{"formula": "W2CoAg", "sg": "Pmmm", "xc": "GGA-PBE", "remark": "doubtful", "largest local magnetic moment (spin contribution) [Bohr magnetons]": 0.676}
{"formula": "ordered SrHf0.5Zr0.5O3", "sg": "Fm-3m", "xc": "r²SCAN", "conduction-band effective mass [m_0]": 0.51}
{"formula": "ordered SrZr0.5Ti0.5O3", "sg": "P4mm", "xc": "GGA-PBEsol", "static k value": 60}
{"formula": "rock-salt germanium(II) telluride", "measured": "GeTe (R3m): shear modulus = 23.4 GPa (ultrasonic pulse-echo time of flight), Young's modulus = 50.9 GPa (resonant ultrasound spectroscopy at room temperature)", "xc": "GGA-PBE", "G_VRH [GPa]": 41.25, "Young's modulus (Voigt–Reuss–Hill average) [GPa]": 96.52, "elastic tensor component C11 [GPa]": 148.2, "elastic tensor component C12 [GPa]": -0.99, "elastic tensor component C44 [GPa]": 27.12}